formula & symmetry & system & functional & remark & result & experiment \\
\hline
rhombohedral MnGe$_4$S$_2$Se$_3$ & R3m & - & DFT-HSE06 & not the ground state & net spin moment 0.50 Bohr magnetons per atom & - \\
cubic ZrIr$_2$Zn & Fm-3m & on the lattice of ZrCu2Zn & HSEsol & - & calculated band gap E$_g$ 0.00 eV & - \\
triclinic MgZn$_3$CdTe$_5$ & P1 & - & DFT-PBEsol & - & atomic volume 30.1 Å³/atom & - \\
tetragonal Zr$_4$CN$_2$ & I-4m2 & - & HSEsol & - & D(E) averaged from about 0.2 eV below to about 0.2 eV above E$_F$ 0.490 states/eV per atom & - \\
tetragonal Hf$_2$Co & I4/mcm & - & PET-OMat-S (machine-learned potential) & without LO-TO splitting & top zone-centre optical mode 205 1/cm & - \\
tetragonal V$_2$Pt$_3$Zn & P4/mmm & - & DFT (LDA) & - & formation energy per atom -0.58 eV atom⁻¹ & - \\
hexagonal TaCuSn & P6$_3$/mmc & - & DFT (LDA) & doubtful: it includes the strain energy of another functional's geometry & formation energy per atom 0.10 eV atom⁻¹ & - \\
monoclinic SrZrO$_3$ & P2$_1$/m & - & MACE-MPA-0 (machine-learned potential) & - & atomic volume 19.3 Å³/atom & SrZrO3 (Pnma): volume = 13.79 Å³/atom (diffraction) \\
tetragonal KAlSiO$_4$ & I-4 & - & DFT-PBEsol & without LO-TO splitting & top zone-centre optical mode 997 1/cm & - \\
cubic ScZnIn & F-43m & - & HSE12s & - & calculated band gap E$_g$ 0.00 eV & - \\
rhombohedral Al$_5$P$_3$As$_2$ & R3m & - & DFT-r2SCAN & - & directionally averaged hole effective mass (harmonic mean) 0.331 m₀ & - \\
RbKCaPbO4 & P2/m & - & r²SCAN+rVV10 & - & directionally averaged hole effective mass (harmonic mean) 1.370 m₀ & - \\
tetragonal MgZnO$_2$ & P-4m2 & - & HLE16 & - & calculated band gap E$_g$ 4.00 eV & Mg0.5Zn0.5O (alloy): band gap = 4.5 eV (film, metastable solid solution) \\
cubic AlTe & Fm-3m & on the lattice of GaTe & DFT-PBEsol & - & D(E) averaged from about 0.2 eV below to about 0.2 eV above E$_F$ 0.438 states/eV per atom; mean Fermi velocity ⟨v$_F$⟩ 9.993 10⁵ m/s & - \\
tetragonal W$_2$SO$_5$ & P4mm & +0.5% biaxial strain in the (110) plane & PBE0 & without LO-TO splitting & top zone-centre optical mode 1085 1/cm & - \\
rhombohedral BaLaTe$_2$ & R-3m & -1% biaxial strain in the (0001) plane & DFT-r2SCAN & - & D(E) averaged from about 0.2 eV below to about 0.2 eV above E$_F$ 0.505 states/eV per atom; mean Fermi velocity ⟨v$_F$⟩ 5.251 10⁵ m/s; E(ε) − E(0) 1.321 meV per atom; ⟨σ$_∥$⟩ (tension positive) -0.574 GPa & - \\
tetragonal SrMgSi & P4$_2$/mmc & - & DFT-r2SCAN & - & formation energy per atom -0.13 eV atom⁻¹ & - \\
trigonal LiTlS & P3m1 & +1.12% shear strain between [0001] and [1-100] & MS1 & - & E(ε) − E(0) -1.601 meV per atom; shearing stress -0.099 GPa & - \\
cubic MgPo & F-43m & - & DFT-r2SCAN & - & atomic volume 36.9 Å³/atom & - \\
Cu7AgP4 & P-43m & - & DFT-HSE06 & - & calculated band gap E$_g$ 0.00 eV & - \\
MgZnS2 & R-3m & - & DFT-HSE06 & - & atomic volume 23.0 Å³/atom & - \\
RbLi2TeF & P4/mmm & - & DFT-r2SCAN & - & effective mass of electrons 0.35 m₀ & - \\
monoclinic Rb$_2$AuCuTe$_2$ & C2/m & - & DFT-PBEsol & - & lowest zone-centre optic mode frequency (negative when imaginary) 14.67 1/cm; average ε$_∞$ 5.705; direction-averaged n(0) 2.389 & - \\
tetragonal Rb$_2$In$_2$PbSn & P4mm & - & DFT (LDA) & - & lowest zone-centre optic mode frequency (negative when imaginary) 30.20 1/cm & - \\
triclinic Al$_3$Ga$_5$Si$_4$O$_{20}$ & P1 & - & r²SCAN+D3(BJ) & - & average ε$_∞$ 2.892; direction-averaged n(0) 1.701 & - \\
tetragonal NiCu$_2$Zn & P4/mmm & - & r²SCAN+rVV10 & - & D(E) averaged from about 0.2 eV below to about 0.2 eV above E$_F$ 0.261 states/eV per atom; mean Fermi velocity ⟨v$_F$⟩ 6.977 10⁵ m/s & - \\
Al4NP3 & Amm2 & - & PET-OMAD-S (machine-learned potential) & - & bulk modulus 95 GPa & - \\
orthorhombic Ti$_3$NiN & Cmcm & - & PET-OMat-S (machine-learned potential) & without LO-TO splitting & top zone-centre optical mode 566 1/cm & - \\
AlAsS4 & I-4 & - & RPA@r²SCAN & - & formation energy per atom -0.68 eV atom⁻¹ & - \\
L12 Pt3In & Pm-3m & +2.25% uniaxial strain along [111], other dimensions held & DFT-PBEsol & - & lowest zone-centre optic mode frequency (negative when imaginary) 92.58 1/cm & - \\
Ta2Se & P4/nmm & +1% biaxial strain in the (001) plane & r²SCAN+D3(BJ) & - & out-of-plane strain ε$_⊥$ for the (001) orientation -0.733 % & - \\
trigonal Sn$_3$Ge$_2$S$_{10}$ & P-3m1 & - & rVV10 & - & atomic volume 22.3 Å³/atom & - \\